Computed values

Task: estimate the DFT-PBEsol result for the Ru-Co-Ni compound Ru4CoNi5 in P2/m.
Answer: energy of mixing from Ru2Co3 and Ru2Ni3 in the R-3m structure 2.747 meV/atom, Poisson's ratio (Hill average) 0.298, longitudinal speed of sound in a polycrystal 6.300 km/s, transverse speed of sound in a polycrystal 3.381 km/s and elastic Debye temperature 493.0 K

Q: What does RS-DDH give for Sn2O3 in P21/c?
A: The theoretical smallest direct gap is 2.548 eV.

Task: estimate the DFT-PBEsol result for AlGeP in P3m1.
Answer: formation energy -0.33 eV/atom

Q: What does DFT (r2SCAN) give for magnesium metavanadate in C2/m (16 GPa)?
A: The volume is 9.8 Å³/atom.
Experiment gives MgV2O6 (C2/m) at ambient pressure a volume of 11.28 Å³/atom (diffraction).

Q: What does DFT-PBEsol give for Sc2InAl3N6 (scandium indium aluminum nitride) in P-3m1 (biaxially strained by -0.8% in the (0001) plane)?
A: The energy relative to the unstrained cell is 2.335 meV/atom and the mean in-plane stress, positive in tension is -4.515 GPa.

Task: estimate the PET-OMAD-S (machine-learned potential) result for Mg4IrCu in I422 (at 7.5 GPa).
Answer: volume 16.3 Å³/atom

Task: estimate the DFT-PBEsol result for ScRh2Si2 (scandium rhodium silicide) in I4/mmm.
Answer: bulk modulus 178 GPa

Q: What does AM05 give for the W-Mo-Sn compound WMoSn in I4/mmm (3 GPa)?
A: The volume is 17.9 Å³/atom.

Task: estimate the PET-MAD-S 1.6 (machine-learned potential) result for Cs2SrSnCl6 (cesium strontium tin chloride) in Fm-3m.
Answer: bulk modulus 23 GPa

Q: What does hybrid DFT (HSE06) give for the Ba-Zn-In compound BaZn3In in I4mm?
A: The theoretical band gap is 0.00 eV.

Q: What does MS1 give for VPd2Au in P4/mmm?
A: The volume is 14.8 Å³/atom.

Task: estimate the PET-MAD-S 1.6 (machine-learned potential) result for the W-Pt compound WPt2 in I4/mmm.
Answer: formation energy -0.22 eV/atom

Task: estimate the r2SCAN+D4 result for BaAlSb2O8 in P-3m1.
Answer: density of states within about 0.4 eV of the Fermi level 0.780 states/eV per atom

Task: estimate the B3PW91 result for SnSi5 (tin silicide) in P3m1 (biaxially strained by +1.5% in the (0001) plane).
Answer: theoretical smallest direct gap 1.375 eV

Q: What does WC give for ordered In0.5Al0.5P0.5As0.5 in Pmm2 (biaxially strained by -2.4% in the (010) plane)?
A: The theoretical band gap is 0.90 eV.

Task: estimate the optB88-vdW result for ordered Hf0.5Zr0.5O in P321.
Answer: volume 12.7 Å³/atom

Task: estimate the HSE12s+SOC result for Nb3Se (niobium selenide) in Pm-3n.
Answer: density of states within about 0.4 eV of the Fermi level 0.451 states/eV per atom, shear modulus (Hill average) 88.18 GPa, Young's modulus (Hill average) 227.6 GPa, elastic constant C11 298.0 GPa, elastic constant C12 122.5 GPa and elastic constant C44 88.50 GPa

Task: estimate the r2SCAN0 result for ordered Cd0.75Mg0.25S0.5Te0.5 in P3m1 (6 GPa).
Answer: theoretical band gap 1.96 eV

Task: estimate the PET-OMat-S (machine-learned potential) result for BaCaZnTe3 (barium calcium zinc telluride) in Cmcm (sheared by +4.5% between the [001] and [100] axes).
Answer: energy relative to the unstrained cell 3.707 meV/atom and shear stress 0.766 GPa

Task: estimate the DFT (r2SCAN) result for Ba2AuSb (barium gold antimonide) in Fm-3m (biaxially strained by +3% in the (001) plane).
Answer: energy relative to the unstrained cell 14.28 meV/atom and mean in-plane stress, positive in tension 2.192 GPa

Task: estimate the mTASK result for LiScRhSb (lithium scandium rhodium antimonide) in F-43m.
Answer: mean electron effective mass 0.45 m_e

Task: estimate the DFT (r2SCAN) result for Y4AgAu3Te2 (yttrium silver gold telluride) in Imm2.
Answer: volume 26.7 Å³/atom

Task: estimate the TASK result for In2AlAs3 (indium aluminum arsenide) in Imm2 (in the In2AlP3 lattice).
Answer: theoretical band gap 2.16 eV

Q: What does HSE06+D3(BJ) give for WMoS4 in Cm?
A: The highest zone-centre vibration of the computed cell is 486.4 cm⁻¹.